[HSE06 hybrid DFT] CsZn2BO3Cl2 (space group R32): lowest zone-centre optic mode frequency (negative when imaginary) = 36.68 cm⁻¹
[r2SCAN meta-GGA] Ba3B2Hf3O12 (space group P-62m) (remark: without LO-TO splitting): highest-frequency Γ mode without LO–TO splitting = 1338 cm⁻¹
[DFT-LDA] cubic AlNi (space group P2_13): density of states within about 0.2 eV of the Fermi energy = 0.337 states/eV per atom
[MS0] orthorhombic Ga3Al2N3O3 (space group Pmm2) (remark: doubtful): orientationally averaged effective hole mass (harmonic average) = 2.331 m₀
[optB86b-vdW] rhombohedral NiSrBr6 (space group R-3m): density of states within about 0.2 eV of the Fermi energy = 0.304 states/eV per atom
[MACE-MPA-0 (machine-learned potential)] orthorhombic CoRhLaCa (space group Amm2) (remark: doubtful: it relaxed to a cell whose proportions differ from the given one's by over 8%): lowest zone-centre optic mode frequency (negative when imaginary) = 64.39 cm⁻¹
[r2SCAN+rVV10] cubic AuNi4Lu (space group F-43m), lattice parameters set to HfNi4Au values: density of states within about 0.2 eV of the Fermi energy = 0.860 states/eV per atom
[DFT-LDA] tetragonal BeTe (space group P4_2/mnm), pressure: 1 GPa: calculated band gap = 1.71 eV; vs observed: BeTe (F-43m) at ambient pressure: band gap = 2.8 eV
[TM] Sn2CSi5 (space group P-42m): density of states within about 0.2 eV of the Fermi energy = 0.329 states/eV per atom
[vdW-DF2] hexagonal InLa2N (space group P6_3/mmc): density of states within about 0.2 eV of the Fermi energy = 1.183 states/eV per atom
[LDA (VWN)] monoclinic Rh10ScZr (space group C2/m): calculated band gap = 0.00 eV
[r2SCAN meta-GGA] monoclinic In2AgNaS2Te2 (space group C2): electron effective mass m* = 0.16 m₀
[HSE06 hybrid DFT] Cs2HfBr5I (space group I4mm), -1% uniaxial strain along [110]: calculated band gap = 3.80 eV
[AM05] hexagonal AlNi2 (space group P-62m) (remark: doubtful: it includes the strain energy of another functional's geometry): E_form = -0.43 eV/atom
[HSE06 hybrid DFT] orthorhombic ordered Zr0.5Ti2.5O (space group Imm2) (remark: doubtful: the cell and its end members may not have kept one structure): energy of mixing ΔE_mix (reference states: Zr3O and Ti3O, both in space group R-3c) = -0.036 meV/atom
[DFT (PBEsol)] AgBa2Br5 (space group C2/c), on the lattice of AgPb2Br5 (remark: without LO-TO splitting): highest-frequency Γ mode without LO–TO splitting = 163 cm⁻¹
[optB86b-vdW] orthorhombic InMo3 (space group Cmmm): density of states within about 0.2 eV of the Fermi energy = 0.663 states/eV per atom, mean Fermi speed = 4.861 10⁵ m/s
[DFT (PBEsol)] tetragonal ZnCdMg2O4 (space group P-4m2): calculated band gap = 1.31 eV
[OFR2] L-Mg2NF, pressure: 10 GPa: cell volume per atom = 10.0 Å³ per atom; vs observed: Mg2NF (I41/amd) at ambient pressure: volume = 11.00 Å³/atom (diffraction)
[r2SCAN+rVV10] cubic Ir3CuY4 (space group Im-3m): calculated band gap = 0.00 eV
[PBEsol+DMFT] hexagonal Co3ScB2 (space group P6/mmm): largest paramagnetic-state d-shell local moment at long times = 0.129 Bohr magnetons, maximum short-time (τ = 0) d-shell moment = 1.410 Bohr magnetons, quasiparticle mass enhancement factor m*/m_b = 1.296
[HSE06 hybrid DFT] tetragonal Ru3NbTaLa (space group I4/mmm) (remark: doubtful: the cell and its end members may not have kept one structure): energy of mixing ΔE_mix (reference states: LaNb2Ru3 and LaTa2Ru3, both in space group P4/mmm) = 0.228 meV/atom
[DFT (PBEsol)] ZnInSn (space group P4/nmm), on the lattice of ZnInGa: lowest zone-centre optic mode frequency (negative when imaginary) = -53.75 cm⁻¹
[PET-OMAD-S (machine-learned potential)] LiAlTe2 (space group I-42d): max. Γ phonon freq. (computed cell) = 337.2 cm⁻¹